Simulation summary

Q: What does GGA-PBEsol give for MgCu2 (Fd-3m)?
A: The cell volume per atom is 14 Å3/atom.
Measurements on it find a volume of 14.42 Å³/atom (diffraction).

Task: estimate the GGA-PBE result for fluorite-type lanthanum dihydride (-1% biaxial strain in the (001) plane).
Answer: cell volume per atom 15 Å3/atom
As measured, unstrained LaH2 (Fm-3m) has a volume of 15.00 Å³/atom (diffraction).

Task: estimate the WC result for NiB (Cmcm) (+3% biaxial strain in the (001) plane).
Answer: density of electronic states g(E) within roughly 0.2 eV on either side of the Fermi level 0.306 states/eV per atom, average Fermi velocity 4.346 10⁵ m/s, ΔE vs. the undeformed cell 17.49 meV per atom and mean in-plane stress σ$_{∥}$ (positive = tensile) 11.29 GPa

Task: estimate the GLLB-SC result for Zn$_{2}$CdS$_{3}$ (I-4m2, #119).
Answer: hole conductivity effective mass (directional harmonic mean) 0.411 m_0